1. Rh2Pd3 (R-3m, no. 166), at 6 GPa: r²SCAN volume per atom 14 Å^3/atom
2. zirconium orthogermanate (I41/amd, no. 141): PBEsol crystal density 5.373 g/cc, mean nearest-neighbour distance 1.814 angstrom, lattice constant a 6.707 angstrom, c lattice constant 6.262 angstrom, average distance from the Zr site to its 8 nearest neighbors 2.206 angstrom; vs experimental value: a = 6.694, c = 6.265 Å (powder, X-ray diffraction)
3. Fe3Ni4 (R3): PBEsol volume per atom 11 Å^3/atom
4. MgLaNi2Al2 (P-3m1, no. 164): vdW-DF-cx mean density of states in a window of roughly ±0.2 eV centred on EF 0.665 states/eV per atom
5. delafossite copper(I) gallium oxide, +1.5% [11-20] uniaxial strain, lateral dimensions fixed: HSE06 (remark: doubtful) hole effective mass (harmonic mean over directions) 2.137 m0
6. LaCe2In2 (Imm2, no. 44), uniaxially strained by +0.8% along [100]: PBEsol magnetization M 0.3 Bohr magnetons per atom
7. NiPt3Te4 (Fmmm, no. 69): HSE06 mean density of states in a window of roughly ±0.2 eV centred on EF 0.054 states/eV per atom
8. RhIn3 (P42/mnm, no. 136): PBEsol mean density of states in a window of roughly ±0.4 eV centred on EF 0.317 states/eV per atom